LDA predicts that monoclinic Bi3FeMo2O12 has a lattice constant a of 16.662 Å, a lattice constant b of 11.374 Å, a lattice constant c of 5.212 Å and a cell angle β of 107.94 degrees.
BEEF-vdW gives orthorhombic CaZrO3 (Pnma) an elastic constant C33 of 247 GPa, an elastic constant C44 of 80.9 GPa and an elastic constant C66 of 88.2 GPa.
r2SCAN gives rock-salt MgS (Fm-3m) a calculated band gap of 3.45 eV.
Experimentally, Pb4Ga4GeS12 (P-421c) has a volume of 23.43 Å³/atom (293 K, diffraction). HSEsol gives Pb4Ga4GeS12 (P-421c) a volume of 23.2 Å³/atom.